Computed values

Crystal, Symmetry, Case, expt., Theory, Remark, Result
Li2FeF5, C2/c, -, -, PBE+U, -, volume per atom 11 Å^3/atom
MoSSe, P63mc, "+1.6% uniaxial strain along [1-100], other dimensions held", "MoSSe (Janus 2H-type monolayer, P3m1): highest zone-centre phonon = 444 cm⁻¹ (monolayer, 10 K, Raman)", LDA, without LO-TO splitting, highest-frequency Γ mode without LO–TO splitting 444 cm-1
Sc2AlIn3N6, P1, -, -, SevenNet-0 (machine-learned potential), -, volume per atom 15 Å^3/atom
half-Heusler LuNiBi, F-43m, -1% biaxial strain in the (001) plane, -, MACE-MPA-0+D3(BJ) (machine-learned potential), -, volume per atom 21 Å^3/atom
AlBN2, R3m, -, -, PBEsol, -, low-frequency dielectric constant 10
Mg3CuZn2O6, P3m1, -, -, MACE-MPA-0 (machine-learned potential), -, volume per atom 12 Å^3/atom
Sb2SeTe2, R3m, "+1% uniaxial strain along [1-100], other dimensions held", "unstrained Sb2SeTe2 (alloy, R-3m): band gap = 0.24 eV (300 K, infrared transmission)", HSE06, -, computed min. direct gap 0.317 eV
CoIn2TiO6, P-6m2, -, -, LDA, -, net magnetization 0.1 μ_B/atom
NiGaSn, I4mm, -, -, PBEsol, -, formation enthalpy -0.1 eV/atom
V2Pt3SSe9, P3m1, +2.25% shear strain between [0001] and [1-100], -, PBE+D3(BJ), -, net magnetization 0.2 μ_B/atom
Hf2CoNi3Si4, C222, +0.75% biaxial strain in the (001) plane, -, SevenNet-0 (machine-learned potential), -, strain energy per atom 1.125 meV per atom; half-trace of the in-plane stress tensor (compression negative) 1.780 GPa
BAlAsSb, R3m, -, -, LDA, -, mh* (harmonic average over directions) 0.200 m0; Hill shear modulus 58.62 GPa; VRH Young's modulus 143.1 GPa; C11 170.9 GPa; C12 41.61 GPa
Ni6GeSi5, Pmm2, -3.6% biaxial strain in the (001) plane, -, PET-OMat-S (machine-learned potential), -, volume per atom 11 Å^3/atom
WMo, Cmmm, +1% uniaxial strain along [001], -, PBE, -, "near-Fermi-level density of states (DOS, window half-width ≈ 0.2 eV) 0.532 states/eV per atom; ⟨vF⟩ 7.798 10⁵ m/s; uniaxial stress σ (positive in tension) 3.311 GPa"
CuGaAsCl, R3m, -, -, r2SCAN+rVV10, doubtful, ⟨vF⟩ 6.801 10⁵ m/s
Pd4GeSi3, Pm, -, -, PET-OMat-S (machine-learned potential), -, Hill shear modulus 48.52 GPa; VRH Young's modulus 130.1 GPa; VRH Poisson's ratio 0.341; longitudinal sound velocity vl (polycrystalline) 5.075 km s⁻¹; polycrystalline shear wave velocity 2.491 km s⁻¹; elastic Debye temperature θD 334.3 K
VCr2O6, P-421m, -, -, PBEsol, -, volume per atom 9 Å^3/atom
HfTi3Si4, Pmmm, "+4.5% biaxial strain in the (001) plane, other dimensions held", -, SevenNet-l3i5 (machine-learned potential), -, strain energy per atom 41.35 meV per atom; half-trace of the in-plane stress tensor (compression negative) 8.850 GPa
Ca2Pb3Sn3, P-4m2, +1.5% biaxial strain in the (001) plane, -, PET-OMAD-S (machine-learned potential), -, strain energy per atom 1.814 meV per atom; half-trace of the in-plane stress tensor (compression negative) 0.679 GPa
"cobalt(II,III) oxide (Co3O4)", Fd-3m, +5.4% shear strain between [001] and [110], "unstrained Co3O4 (Fd-3m): ordered moment = 3.25 μB (for Co, 4.2 K, Co2+ site)", PBE, -, maximum site-projected spin moment 2.161 μ_B; strain energy per atom 7.769 meV per atom; shear component of the stress tensor 4.849 GPa
Sn3ZnO4, P4mm, -, -, MACE-MPA-0 (machine-learned potential), doubtful: it includes the strain energy of another functional's geometry, formation enthalpy -1.3 eV/atom
Ba2HfZrS6, P-3m1, on the lattice of Ba2HfZrSe6, -, PBE, -, computed min. direct gap 0.352 eV
Hg2Cd2SeTe3, Pmmm, on the lattice of Pb2Cd2SeTe3, -, PBEsol, -, computed electronic band gap 0.0 eV
W2Se3Te, P3m1, +1% biaxial strain in the (0001) plane, -, PBE+D3(BJ), -, volume per atom 21 Å^3/atom